- FeOCl-type ZrNCl, isolated sheet, 1 ML: r²SCAN+rVV10 directionally averaged hole effective mass (harmonic mean) 0.484 m0
- Mg4ZnNi3O8 [P-6m2]: AM05+U (remark: doubtful: it includes the strain energy of another functional's geometry) ΔH_mix relative to MgZnO2 (P3m1) and MgNiO2 (P3m1) -103.2 meV atom⁻¹
- Mg6AuGa, (100)-cut slab, thickness ≈ 7 Å, indexed as {110} in the underlying tetragonal cell, Li substituted for the outermost Mg: r2SCAN mean density of states in a window of roughly ±0.2 eV centred on E_F 0.457 states/eV per atom
- RhNi2Al3 [P4/mmm], (110)-oriented surface, 12.3 Å thick: r²SCAN+rVV10 surface energy 2.08 J/m2
- AgAl7 [R-3m], neutral Al interstitial, 32-atom cell: r2SCAN largest displacement of a host atom 0.774 Å
- Rb2AgNbS4 [Fddd], (100)-oriented surface, 5.8 Å thick: HSE06 theoretical E_g 1.08 eV
- Cr2TiTa2C5 [R3m], Mn dopant on a Ti site, site fraction 1/4: PBEsol (remark: not the ground state; doubtful: two programs disagree under PBEsol) total magnetization of the cell 7.878 μ_B
- L12 TaRh3: r2SCAN mean density of states in a window of roughly ±0.2 eV centred on E_F 0.487 states/eV per atom, mean Fermi velocity ⟨v_F⟩ 5.593 10⁵ m/s
- HfPt2Cu [I4/mmm], (100)-oriented surface, 5.9 Å thick: r2SCAN workfunction 4.63 eV
- Ti2RuFe2IrZnGa [I212121]: MACE-MPA-0 (machine-learned potential) isotropic aggregate V_S 2.963 km s⁻¹, Debye temperature (elastic) 413.0 K
- Zr2Sn [P63/mmc], (11-20) surface, 10.0 Å film: PBEsol theoretical E_g 0.00 eV
- V3Mo5N8 [P-3m1], B dopant on a N site (next to 3 Mo and 3 V), site fraction 1/16: OFR2 mean density of states in a window of roughly ±0.4 eV centred on E_F 0.467 states/eV per atom
- Y5PdCu4 [P4/mmm], (110)-oriented surface, 4.9 Å thick: r2SCAN surface energy 1.13 J/m2
- Nb7Rh [R-3m], neutral Rh-on-Nb antisite (site 1 of 3), 32-atom cell, Nb-rich: LDA (remark: doubtful: it includes the strain energy of another functional's geometry) E_f 0.88 eV
- Pt3Si [Pnma], Ga substituting for Si, 1 in 8: PBEsol substitution energy E_sub 0.41 eV
- SrY2F8 [C2]: r²SCAN+SOC theoretical E_g 7.44 eV
- RbCrSe2 [R3m], neutral Se vacancy (site 1 of 2), 28-atom cell, from the pure elements: SCAN+rVV10 (remark: doubtful: it includes the strain energy of another functional's geometry) E_f 3.34 eV
- SnO2 [P-3m1], isolated sheet, number of layers: 3: optB88-vdW theoretical E_g 1.66 eV; vs experimental value: bulk SnO2 (rutile, P42/mnm): band gap = 3.8 eV (powder, UV-vis-NIR diffuse reflectance)
- Co2AgCu2Al5 [Cm], (010)-oriented surface, 6.0 Å thick: HSE12s (remark: doubtful: it includes the strain energy of another functional's geometry) surface energy 1.52 J/m2
- MgZn3Se2Te2 [Cmm2]: r²SCAN-L heat of formation -0.77 eV per atom
- Ga6As5Sb [Pm], neutral As-site vacancy (site 2 of 5), vs. pure elements, 48 atoms/cell: SOGGA (remark: doubtful: it includes the strain energy of another functional's geometry) E_f 3.05 eV
- YAu2Si2 [I4/mmm], In dopant on a Si site, site fraction 1/10: TM (remark: doubtful: it includes the strain energy of another functional's geometry) substitution energy E_sub 0.79 eV
- WMoS2Se2 [Pmn21], Cr substituting for W, 1 in 4: DD-r²SCANH theoretical largest energy gap near the Fermi level 1.218 eV, theoretical energy separation between the highest filled and lowest empty states 1.218 eV; vs experimental value: WMoS2Se2 (alloy, P63/mmc): optical gap = 1.74 eV (nanostructure, UV-Vis absorbance)
- CdSnAsSb [I2_12_12_1], neutral interstitial Sb, 32-site supercell: r2SCAN largest displacement of a host atom 2.518 Å
- Ti5In [Amm2], (010)-oriented surface, 5.9 Å thick: HSE06 theoretical E_g 0.00 eV
- Mg3Ir2CuIn3 [P-62m], (10-10) surface, 6.6 Å film: vdW-DF-cx (remark: doubtful: it includes the strain energy of another functional's geometry) surface energy 1.60 J/m2
- CaMgScIn [F-43m], Zr dopant on a Sc site, site fraction 1/8: r²SCAN+rVV10 mean density of states in a window of roughly ±0.4 eV centred on E_F 0.625 states/eV per atom
- chalcopyrite CuBSe2, Fe dopant on a Cu site, site fraction 1/8: OFR2 total magnetization of the cell 3 μ_B, maximum local spin moment 2.603 μ_B
- WSTe, neutral S-on-W antisite (6-fold site) in a sheet, 36-atom cell: HSE06 z_max − z_min of the atomic positions 3.783 Å, average outward relaxation of the first-neighbor shell around the defect 0.102 Å, largest displacement of a host atom 0.177 Å
- Pb2O3 [R-3], (11-20) surface, 11.5 Å film: HSE06 theoretical E_g 2.07 eV
- CoO8Cl2 [R-3], isolated sheet, number of layers: 2: r2SCAN net magnetic moment μ 0.27 μB/atom
- Ir4Ni5 [I4/mmm], (110)-oriented surface, 11.0 Å thick: PBEsol workfunction 5.31 eV